HSE gives the In7Ir2Ca (100) surface (space group I4/mmm) (6.8 Å thick) (remark: doubtful) a density of states N(E) averaged over approximately EF ± 0.2 eV of 0.515 states/eV per atom.

B1WC gives a Hf_Mg center in MgSiO3 post-perovskite (1-in-12 replacement) a computed largest energy gap near the Fermi level of 5.232 eV and a computed electronic gap between occupied and empty levels of 1.415 eV. Experiment gives undoped MgSiO3 (enstatite, Pbca) a band gap of 8.8 eV (300 K, normal-incidence specular reflectance).

r2SCAN+SOC predicts that the AlMoTaTi (110) surface (space group P4mm) (4.6 Å thick) has a density of states N(E) averaged over approximately EF ± 0.2 eV of 1.001 states/eV per atom.

GGA-PBEsol predicts that a Vac_W^× center (site 1 of 2) in VTiW2O8 (space group Imm2) (simulation box of 36 atoms) has a density of states N(E) averaged over approximately EF ± 0.4 eV of 0.390 states/eV per atom, a spin polarisation in the vicinity of the Fermi level of 23.53 %, a total spin magnetic moment of the cell of 4.743 μB and a largest local spin magnetic moment μ_spin of 1.356 μB.

r²SCAN gives the (100) surface of Cu2GeSTe2 (space group Imm2) (8.3 Å film) an average distance from each atom to its closest neighbor of 2.331 Å, a geometric slab thickness excluding atomic radii of 6.429 Å and a shortest interatomic distance of 2.188 Å.

r²SCAN gives B5As3Sb2 (space group C2) an electron band mass of 0.29 m_e.

r²SCAN gives a S_Te center in InTe (space group Fm-3m) (1-in-16 replacement) a lattice parameter along the a axis of 6.199 Å, a ⟨dNN⟩ (dopant site, 6-fold coordination) of 2.947 Å and a change in cell volume per atom of -1.516 %.

r²SCAN gives a Cd_Te^× center in Cd3S2Te (space group P6_3mc) (simulation box of 48 atoms) (remark: doubtful) a total spin magnetic moment of the cell of 0.222 μB and a largest local spin magnetic moment μ_spin of 0.025 μB.

HSE predicts that a (001) thin film of GaPdSc (about 8 Å thick, with indium in place of the outermost gallium) has a computed band gap of 0.00 eV.

HSE predicts that elpasolite CrNaRb2F6 has a lattice parameter along the a axis of 8.477 Å, a density of 3.924 g/cm3, an average distance from each atom to its closest neighbor of 2.175 Å and a shortest interatomic distance of 1.918 Å. In the lab, it shows a = 8.418 Å (diffraction).

GGA-PBEsol gives a Pt_W center in ReO3-type WO3 (with 11.1% platinum) (remark: doubtful: the cell isn't fully relaxed) a total spin magnetic moment of the cell of 2 μB and a largest local spin magnetic moment μ_spin of 0.113 μB.

PET-OMat-S (machine-learned potential) predicts that Pb4Ru4YLa3Si4 (space group Cm) has a polycrystalline transverse sound velocity of 1.859 km/s and a Debye characteristic temperature from elastic data of 220.7 K.

HSE gives the CuBaSi (11-20) surface (space group P-6m2) (6.2 Å thick) a density of states N(E) averaged over approximately EF ± 0.2 eV of 0.378 states/eV per atom.

r²SCAN gives a Cd_Ga center (6-fold site) in Ga2GeO5 (space group Pnnm) (1-in-8 replacement) an energy of substitution of 4.02 eV.

HSE gives the Ga4SiO8 (001) surface (space group C2/m) (7.5 Å thick) an E_surf of 1.32 J/m^2.

PET-OMAD-S (machine-learned potential) gives the AlZn2Rh3 (010) surface (space group Cmmm) (12.6 Å thick) an E_surf of 2.09 J/m^2.